Within r2SCAN+D3(BJ), 1T-NbS2 (at 2 GPa) is found to have a theoretical band gap of 0.00 eV. Experiment gives NbS2 (2H, P63/mmc) at ambient pressure a band gap of 0 eV (a metal, no gap). Within HSE06, Li2MnCl4 (lithium manganese chloride) (I-4, tetragonal) is found to have a theoretical band gap of 5.78 eV. Mo2SSe2Te (P3m1, trigonal) was studied in HLE16, where its theoretical band gap equals 0.32 eV. Within r2SCAN+D3(BJ), PtSSe (P3m1, trigonal) (at 1.5 GPa) is found to have a theoretical band gap of 0.00 eV. Within HSE06, LaSi4C4 (P-6m2, hexagonal) is found to have a theoretical band gap of 0.00 eV. Within DD-PBE0, PbCa3S4 (lead calcium sulfide) (Cmmm, orthorhombic) is found to have a theoretical band gap of 3.24 eV. CuAgSbO3 (Pc, monoclinic) was studied in GW (G0W0@r2SCAN), where its theoretical band gap equals 2.01 eV. Within PBEsol, Ga2GeTe (Fdd2, orthorhombic) (I-4-ordered) is found to have a theoretical band gap of 0.24 eV. wurtzite ZnTe (under uniaxial strain of -2% in the [11-20] direction) was studied in LDA, where its theoretical band gap equals 1.25 eV. In the lab, ZnTe (P63mc) shows a band gap of 2.3 eV (nanostructure, micro-photoluminescence of single nanowires at room temperature). Within r2SCAN, NaAcPb2S4 (sodium actinium lead sulfide) (Cccm, orthorhombic) is found to have a theoretical band gap of 1.81 eV. GeH3F2NOS (P-1, triclinic) (at 0.5 GPa) was studied in HSE06+D3, where its theoretical band gap equals 7.00 eV. Within HSE06, Ti7Te (titanium telluride) (Fm-3m, cubic) (at 3 GPa) is found to have a theoretical band gap of 0.00 eV.